Computed values

* TbCuAs2 [P4/nmm, tetragonal]: r2SCAN mean atomic volume 19 A^3/atom [experiment: volume = 18.83 Å³/atom (293 K, diffraction)]
* InGa2BAs4 [P-4m2, tetragonal]: MACE-MPA-0 (machine-learned potential) (remark: without LO-TO splitting) highest phonon wavenumber at q = 0 (without LO–TO splitting) 402 cm^-1
* Sc6SiC2I6 [C2/m, monoclinic]: HSE06+D3(BJ) calculated smallest direct gap 1.137 eV
* WTi2S2Se4 [P3m1]: rev-vdW-DF2 mean atomic volume 21 A^3/atom
* MgTiO3 [I4/m, tetragonal]: r2SCAN (remark: doubtful) CBM effective mass 6.78 m_e
* LiNbO3-type ZnSnO3 [R3c], +3.6% uniaxial strain along [1-100]: HSE06 calculated bandgap energy 3.0 eV [experiment: unstrained ZnSnO3 (R3c): band gap = 3.4 eV]
* MoMnRuZn [F-43m, cubic], at the lattice parameters of MoMnFeZn: PBEsol average nearest-neighbor distance 2.510 Å, avg. NN distance at the Ru site (8 neighbors) 2.510 Å
* NiZn2Ga [P6_3/mmc, hexagonal]: vdW-DF-cx electronic DOS in a window of about ±0.2 eV centered on the Fermi energy 0.252 states/eV per atom
* BaSrZr2O6 [Amm2, orthorhombic]: HSE06@PBE calculated smallest direct gap 5.466 eV
* LaAu2CdGa2 [P-3m1], +3% uniaxial strain along [0001]: MACE-MPA-0 (machine-learned potential) strain energy per atom 3.673 meV atom⁻¹, uniaxial normal stress (compression negative) 1.717 GPa
* Ba2Ag2S2Se [C2/m, monoclinic]: OFR2 mean atomic volume 27 A^3/atom
* hexagonal Al4SiC4, uniaxial strain ε = +2% along [0001]: SevenNet-l3i5 (machine-learned potential) strain energy per atom 4.440 meV atom⁻¹, uniaxial normal stress (compression negative) 6.227 GPa